DFT results

Heusler Mn2VAl (space group Fm-3m); PBE0; spin moment at the Mn site: 3.89 Bohr magnetons; spin moment at the V site: 2.51 Bohr magnetons [measured: ordered moment 1.5 μB (for Mn, give or take 0.3, by neutron diffraction), ordered moment 0.9 μB (for V, by neutron diffraction)]
Mn3B4 (space group Immm, orthorhombic); rev-vdW-DF2; spin moment at the Mn site: 1.61 Bohr magnetons [measured: ordered moment 2.92 μB (orthorhombic, for Mn, 4.2 K, Mn I site)]